We ran PET-OMat-S+D3(BJ) (machine-learned potential) on BeCdSn2As4 in I-4 and found that its average volume per atom is 24.9 A^3/atom. When a neutral Zn vacancy (13-fold site) in NiAg2Zn5 in I4/mmm (32-atom cell, from the pure elements) is calculated with HSE06 hybrid DFT (remark: doubtful: it includes the strain energy of another functional's geometry), the E_f is -0.06 eV. We ran HSE06 hybrid DFT on neutral Ag on the S site (5-fold site) in rhombohedral Ag3Bi3ZrS8 in R-3m, rhombohedral (calculated in a cell of 30 atoms) and found that its computed widest band gap in the vicinity of the Fermi level is 1.041 eV and its computed energy separation between the highest filled and lowest empty states is 0.000 eV. When substitutional Nb on the Sn site in L12 Ni3Sn (1 of 8 replaced) is calculated with HSE06 hybrid DFT, the N(E) within ~0.4 eV of E_F is 0.283 states/eV per atom. When Se substituting for S (site 2 of 3) in a sheet of W2S3Te (4.17% Se) is calculated with DFT (PBEsol) (remark: doubtful), the conduction band minimum below the vacuum level is 4.24 eV. We ran HSE12s on a neutral Ir-on-Zr antisite in Zr4MoIr3 in I4/mmm (32-atom cell) and found that its N(E) within ~0.4 eV of E_F is 0.414 states/eV per atom. When N substituting for O (next to 1 Ga and 1 Si) in Ca3Ga3Si2TaO14 in P321 (1 in 28) is calculated with r2SCAN meta-GGA, the ΔE_sub is 5.18 eV. As measured, Co2B (I4/mcm) has an ordered moment of 0.76 μB (tetragonal I4/mcm, for Co, magnetization). We ran HISS on tetragonal Co2B (dicobalt boride) in I4/mcm, tetragonal and found that its N(E) within ~0.2 eV of E_F is 0.225 states/eV per atom, its spin polarization around the Fermi energy is -7.37 % and its maximum local spin moment is 1.765 μB. We ran HSEsol on the (11-20) rhombohedral InGa4N2As3 surface in R3m, rhombohedral (3.7 Å thick layer) and found that its conduction band minimum below the vacuum level is 3.47 eV. When a neutral As monovacancy (site 1 of 4) in rhombohedral ordered AlP0.5As0.5 in R3m, rhombohedral (vs. pure elements, 48 atoms/cell) is calculated with MACE-MPA-0 (machine-learned potential), the E_f is 3.18 eV. When substitutional Au on the Cd site in wurtz-stannite Cu2CdSiSe4 (1 of 4 replaced) is calculated with DFT (PBEsol), the ΔE_sub is 1.38 eV. When monoclinic Ge2CSn3Si2 in Cm, monoclinic is calculated with r2SCAN+rVV10 (remark: doubtful: the gap is so narrow that the bands may be crossed or inverted), the computed band gap E_g is 0.07 eV. When substitutional Y on the La site (12-fold site) in tetragonal MgLaSn2 in I-42m, tetragonal (1 of 8 replaced) is calculated with HSE06 hybrid DFT, the ΔE_sub is 0.28 eV. When the (100) tetragonal Np2Rh2In surface in P4/mbm, tetragonal (3.7 Å thick layer) is calculated with HSE06 hybrid DFT, the electron work function is 2.93 eV. When rhombohedral Ba2Pt in R-3m, rhombohedral is calculated with DFT (PBEsol) (remark: without LO-TO splitting), the highest phonon wavenumber at q = 0 (without LO–TO splitting) is 106 cm-1. When the (11-20) rhombohedral Ta3C2 surface in R-3m, rhombohedral (10.9 Å thick layer) is calculated with r2SCAN meta-GGA, the N(E) within ~0.2 eV of E_F is 0.504 states/eV per atom. We ran BEEF-vdW on a slab model of the (001) surface of Zr3Se4 (with a thickness of about 12 Å) and found that its electron work function is 4.94 eV. We ran r2SCAN meta-GGA on neutral Ca on the Au site in orthorhombic Ca2PtAu in Amm2, orthorhombic (calculated in a cell of 24 atoms) and found that its N(E) within ~0.4 eV of E_F is 0.425 states/eV per atom. When monoclinic Pd18Tl2In25 in Cm, monoclinic (pair arrangement: intermediate) is calculated with r2SCAN meta-GGA (remark: doubtful: the reference from which the result counts may be unsound), the pair interaction energy (negative = attractive) is 0.093 eV. We ran r2SCAN+rVV10 on substitutional Cu on the Mg site in rhombohedral MgSc2MnO6 in R-3, rhombohedral (1 of 4 replaced) (remark: doubtful) and found that its net spin magnetisation per cell is 11 μB and its maximum local spin moment is 2.650 μB. We ran r2SCAN+rVV10 on a sheet of HfTaS2Se2 in P2/m (1 layer) and found that its computed band gap E_g is 0.00 eV. We ran r2SCAN meta-GGA on the (001) orthorhombic CoNi surface in Pnma, orthorhombic (9.9 Å thick layer) and found that its γ_surf is 2.72 J/m2. We ran DFT-LDA on ZrMo3S8 in Imm2 and found that its N(E) within ~0.4 eV of E_F is 0.308 states/eV per atom. When a neutral H interstitial in Lu2GeSiO7 in Cm (33-atom cell) is calculated with r2SCAN meta-GGA, the net spin magnetisation per cell is 1 μB and the maximum local spin moment is 0.181 μB. We ran HISS+SOC on CsRbH2Cl4 in I422 (remark: doubtful) and found that its hole effective mass m_h* harmonically averaged over directions is 1.726 m_0. We ran WC on substitutional S on the O site (site 2 of 2) in trigonal LaYCu2O4 in P-3m1, trigonal (1 of 16 replaced) and found that its computed widest band gap in the vicinity of the Fermi level is 2.455 eV and its computed energy separation between the highest filled and lowest empty states is 2.455 eV. We ran DFT (PBEsol) on a neutral Te vacancy in SnCr2Te4 in I41/amd (28-atom cell) and found that its net spin magnetisation per cell is 26.01 μB and its maximum local spin moment is 3.435 μB. When trigonal FeMn2CoNi8 in P-31m, trigonal is calculated with r2SCAN meta-GGA, the K_0 is 187 GPa. When substitutional Ti on the Mg site in orthorhombic Mg2PN3 in Cmc2_1, orthorhombic (1 of 12 replaced) is calculated with r2SCAN meta-GGA, the ΔE_sub is 1.39 eV. When the (11-20) rhombohedral ordered Mg0.2Cd0.8Te surface in R3m, rhombohedral (6.9 Å thick layer) is calculated with HSE06 hybrid DFT, the conduction band minimum below the vacuum level is 3.40 eV. When the (110) surface of HfZr2Ag in P4/mmm (6.7 Å film) is calculated with r2SCAN+D3(BJ)-ATM, the N(E) within ~0.2 eV of E_F is 1.374 states/eV per atom. We ran r2SCAN+rVV10 on monoclinic Pt4Ni3Al2 in C2/m, monoclinic and found that its N(E) within ~0.4 eV of E_F is 0.953 states/eV per atom.